Formula  Space group  Case  Functional  Remark  Result  lab value
zinc-blende InSb  -  -  PBE+D3(BJ)  -  average volume per atom 35.5 Å³/atom  volume = 34.12 Å³/atom (diffraction)
rhombohedral CoNiO₂  R-3m  -  DFT (PBEsol)  -  near-Fermi-level density of states (DOS, window half-width ≈ 0.4 eV) 0.700 states/eV per atom; spin polarization near the Fermi level -70.60 %; largest local magnetic moment (spin contribution) 2.324 Bohr magnetons  -
rock-salt RbBr  -  (001) facet, 13.6 Å thick  LDA (VWN)  doubtful: it includes the strain energy of another functional's geometry  γ_surf 0.15 J/m^2  -
monoclinic HfZr₂Ti₂N₅  C2/m  neutral hafnium-on-zirconium antisite (Hf_Zr), periodic cell with 30 atoms  r2SCAN meta-GGA  -  average nearest-neighbor outward relaxation at the defect site -0.031 angstrom; max. displacement of host atoms 0.039 angstrom  -
rhombohedral Sn₄As₃  R-3m  neutral vacant arsenic site (Va_As) (site 1 of 2), 28-atom cell, Sn-rich growth conditions  optB88-vdW  doubtful: it includes the strain energy of another functional's geometry  E_form 0.89 eV  -
GaAl3N2As2  R3m  -  DFT (PBE)  -  near-Fermi-level density of states (DOS, window half-width ≈ 0.4 eV) 0.165 states/eV per atom  -
monoclinic TiGeAs₂O  P2₁  -  MACE-MPA-0 (machine-learned potential)  doubtful: it relaxed to a cell whose proportions differ from the given one's by over 8%  average volume per atom 22.8 Å³/atom  -
monoclinic LaTaO₄  P2/c  (010) facet, 5.7 Å thick  DFT (PBEsol)  -  ionization potential 6.85 eV  -
rokühnite (H₄FeO₂Cl₂)  -  (110) facet, 17.3 Å thick  r2SCAN meta-GGA  doubtful: the cell isn't fully relaxed  net magnetization 0.44 μ_B/atom  -
rhombohedral TiBiRu₂O₆  R3  -  DFT (PBEsol)  -  formation energy per atom -1.43 eV per atom  -
As2CrO6  P-31m  -  PW91  doubtful  average volume per atom 10.4 Å³/atom  -
tetragonal ordered LiCl₀.₈Br₀.₂  I4/mmm  neutral bromine-on-chlorine antisite (Br_Cl) (site 1 of 2), relative to the pure elements, supercell of 50 atoms  PET-OMat-S+D3(BJ) (machine-learned potential)  -  E_form 0.61 eV  -
rhombohedral SnSi₁₁  R3  neutral lithium in an interstitial position (Liᵢ), periodic cell with 48 atoms  TPSS  -  computed maximum gap around the Fermi energy 0.332 eV; computed occupied-unoccupied gap 0.000 eV  -
NaAlSi  -  (100)-cut slab, approximately 8 Å thick, with Tl on the outermost Al sites  DFT-LDA  doubtful  near-Fermi-level density of states (DOS, window half-width ≈ 0.2 eV) 0.373 states/eV per atom  -
orthorhombic Mg₂SnS₃  Immm  neutral vacant sulfur site (Va_S) (site 1 of 2), periodic cell with 30 atoms  r2SCAN meta-GGA  -  average nearest-neighbor outward relaxation at the defect site 0.034 angstrom; max. displacement of host atoms 0.404 angstrom  -
anti-CdCl2-type Cs2O  R-3m  -  DFT (PBEsol)  -  formation energy per atom -1.09 eV per atom  formation enthalpy = -346 kJ/mol (hexagonal, 298 K)
monoclinic LaYAg₂W₄O₁₆  C2  -  vdW-DF-cx  -  formation energy per atom -2.44 eV per atom  -
monoclinic PtAg₂H₂  C2/m  -  DFT (PBEsol)  -  near-Fermi-level density of states (DOS, window half-width ≈ 0.4 eV) 0.165 states/eV per atom  -
monoclinic Ta₃HfNbC₅  Cm  -  PW91  -  near-Fermi-level density of states (DOS, window half-width ≈ 0.4 eV) 0.638 states/eV per atom  -
monoclinic ordered Hf₀.₁₂₅Ti₀.₈₇₅Si  Pm  neutral vacant titanium site (Va_Ti) (site 1 of 7), relative to the pure elements, supercell of 32 atoms  r2SCAN meta-GGA  -  E_form 3.51 eV  -
orthorhombic PtRuPd₂Ni₂Si₃  Amm2  -  DFT (PBE)  doubtful: it includes the strain energy of another functional's geometry  mixing enthalpy with respect to Amm2 PtPd₃Ni₂Si₃ and Amm2 PtRu₃Ni₂Si₃ 16.08 meV/atom  -
SnGeTe₂Se₂  -  isolated sheet  DFT (PBE)  -  formation energy per atom -0.06 eV per atom  -
orthorhombic CdSb₂  Pna2₁  (100) facet, 22.7 Å thick  r2SCAN meta-GGA  -  γ_surf 0.26 J/m^2  -
HfTeSe  -  isolated sheet  r2SCAN+rVV10  doubtful: differences from other cells or methods may come from unequal k-meshes, smearings or other settings  in-plane ⟨Y_2D⟩ 62.10 N/m  -
orthorhombic Cd₃Se₂S  Cmc2₁  -  r2SCAN meta-GGA  -  formation energy per atom -0.77 eV per atom  -
orthorhombic BaBr₂  Pnma  (001) facet, 14.8 Å thick  PBE0@PBE  -  ionization potential 7.53 eV  -
orthorhombic W₂Ag  Fmmm  -  MACE-MPA-0 (machine-learned potential)  -  arithmetic mean of the Voigt and Reuss shear moduli 41.03 GPa; Hill-averaged Young's modulus 113.1 GPa; ν_VRH 0.378; speed of sound (longitudinal, polycrystalline) 3.616 km s⁻¹; transverse elastic wave velocity in the polycrystal 1.600 km s⁻¹; Θ_D (elastic) 211.5 K  -
orthorhombic Na₂MnCl₄  Pbam  (010) facet, 5.9 Å thick  BLYP  -  EA 3.03 eV  -
Bi2Te3-type In₂Te₃  -  (11-20) facet, 8.6 Å thick  DFT (PBEsol)  doubtful: it includes the strain energy of another functional's geometry  γ_surf 0.37 J/m^2  -
trigonal CrMnSb₂  P-3m1  vanadium on the chromium site, 25% V substitution  revPBE  -  near-Fermi-level density of states (DOS, window half-width ≈ 0.4 eV) 0.617 states/eV per atom; spin polarization near the Fermi level 18.03 %; net spin magnetization integrated over the cell 23.52 Bohr magnetons; largest local magnetic moment (spin contribution) 3.433 Bohr magnetons  -
Hf2SnS3Se3  Cm  -  DFT (PBE)  doubtful: it includes the strain energy of another functional's geometry  formation energy per atom -1.06 eV per atom  -
trigonal InAl₂N₃  P3m1  (11-20) facet, 4.9 Å thick  r2SCAN meta-GGA  -  γ_surf 1.93 J/m^2  -